Ca2LaAlO5 (space group P4mm)
functional: r²SCAN
cell volume per atom: 12.7 Å3/atom

NaSbTe2 (space group R-3m), temperature: 300, doping: 21
functional: r2SCAN with spin-orbit coupling
electron transport effective mass at 300 K and a carrier density of 10²¹ cm⁻³: 0.61 m_e
peak thermoelectric power factor (PF) for electrons at 300 K with a constant relaxation time of 10 fs: 3.1 μW/(cm K²)
doping-optimised n-type power factor along the most favourable axis at 300 K for a 10 fs scattering time: 5.4 μW/(cm K²)
conductivity mass for p-type doping of 10²¹ cm⁻³ at 300 K: 0.77 m_e
maximum p-type power factor at 300 K (τ = 10 fs): 47.9 μW/(cm K²)
maximum p-type power factor along the best axis at 300 K (τ = 10 fs): 61.3 μW/(cm K²)

marcasite FeTe2 (space group Pnnm)
functional: HSE
theoretical energy band gap: 1.09 eV
experimental value: band gap = 0.35 eV (electrical transport)

PtSnS (space group R3)
functional: vdW-DF3-opt2
cell volume per atom: 19.5 Å3/atom

Bi2S3 (space group P-3m1)
functional: HSE
theoretical lowest direct bandgap: 1.37 eV
experimental value: Bi2S3 (Pnma): smallest direct gap = 1.7 eV (electrodeposited film)

SiO2 (space group I4/m)
functional: r2SCAN, of the electrons alone, at long wavelengths
birefringence: 0.002
index of refraction: 1.468
experimental value: SiO2 (quartz, P3121): size of the birefringence = 0.009 (amethyst quartz); SiO2 (α-quartz, P3121): refractive index = 1.5442 (at 589.2 nm)

SrAc2O4 (space group I-42d)
functional: r²SCAN
ε∞: 4.31
lowest Γ-point optical vibrational wavenumber: 57 cm^-1
maximum phonon frequency ω_max at Γ (with NAC): 490 cm^-1
mean polar phonon frequency: 150 cm^-1

KBe2Zn2P3 (space group R-3m)
functional: r²SCAN
cell volume per atom: 18.1 Å3/atom

CaPt2As2 (space group P4/nmm)
functional: r²SCAN
total magnetic moment per atom: 0.00 μB/atom

Ta3O7 (space group I-4m2)
functional: r²SCAN
total magnetic moment per atom: 0.00 μB/atom

ThTeSeI2 (space group C2/m)
functional: HSE
theoretical lowest direct bandgap: 2.07 eV

Na2BH4 (space group P21/m)
functional: GGA-PBEsol
intrinsic resistivity at 300 K: 69.0 micro-ohm cm

MgPt7 (space group Fm-3m)
functional: r²SCAN
ΔEf: -0.35 eV per atom
experimental value: formation enthalpy = -211.2 kJ/mol (powder, 298 K, solution calorimetry in liquid tin)

NdOs2B2 (space group Fddd)
functional: r²SCAN
density ρ: 12.04 g cm⁻³
formation energy with respect to competing phases: -52 meV/atom
D(EF): 0.34 per eV per atom

VSbO4 (space group Cc)
functional: r2SCAN+rVV10
ΔEf: -2.09 eV per atom

LaRh2B2 (space group I4/mmm)
functional: r²SCAN
total magnetic moment per atom: 0.00 μB/atom

ScRhAl5 (space group P4/mmm)
functional: GGA-PBEsol
density ρ: 4.01 g cm⁻³
D(EF): 0.31 per eV per atom

CaYAgS3 (space group P-3m1)
functional: r²SCAN
density ρ: 3.90 g cm⁻³
formation energy with respect to competing phases: 97 meV/atom
E_coh: 4.76 eV per atom
D(EF): 0.14 per eV per atom

ThPI (space group Pmmn)
functional: r2SCAN+D4, averaged at 300 K
⟨mh*⟩: 0.49 m_e

NaSmSe2 (space group R-3m)
functional: r2SCAN+rVV10
electron effective mass in the lightest direction: 0.44 m_e
heaviest principal electron mass: 0.62 m_e
electron density-of-states effective mass: 1.24 m_e
energy separation to the next conduction band at the CBM: 2.99 eV
closest approach in energy of the next band to the lowest conduction band in the vicinity of the CBM: 2.43 eV
mh* along the lightest direction: 0.97 m_e

LiYCu2P2 (space group P-3m1)
functional: GGA-PBEsol
resistivity of a square wire of width 8 nm at 300 K: 92.6 micro-ohm cm

KSn2Sb2 (space group R-3m)
functional: r2SCAN+rVV10
ΔEf: -0.26 eV per atom

As5Te7I (space group Cm)
functional: r2SCAN+D4
density ρ: 5.78 g cm⁻³
formation energy with respect to competing phases: 28 meV/atom

Li3AlF6 (space group R-3)
functional: GGA-PBEsol
total magnetic moment per atom: 0.00 μB/atom

HgHf(BO3)2 (space group R-3)
functional: r²SCAN
cell volume per atom: 11.2 Å3/atom

LaCF (space group C2/m)
functional: r²SCAN
total magnetic moment per atom: 0.00 μB/atom

NiAs-type TiSe (space group P63/mmc)
functional: r²SCAN
cell volume per atom: 18.1 Å3/atom
experimental value: volume = 17.06 Å³/atom (diffraction)

Pd2Sn (space group P63/mmc)
functional: GGA-PBE
total magnetic moment per atom: 0.00 μB/atom

BaNdO(BO3) (space group P-62m)
functional: PBE0
remark: 4f levels left out
theoretical energy band gap: 5.66 eV

BaSrO2 (space group I41/amd)
functional: r²SCAN
cell volume per atom: 19.2 Å3/atom

BaSnF6 (space group R-3)
functional: r²SCAN
ε∞: 2.33
lowest Γ-point optical vibrational wavenumber: 97 cm^-1
maximum phonon frequency ω_max at Γ (with NAC): 602 cm^-1

NaCa2N (space group P-3m1)
functional: r²SCAN
ΔEf: -0.67 eV per atom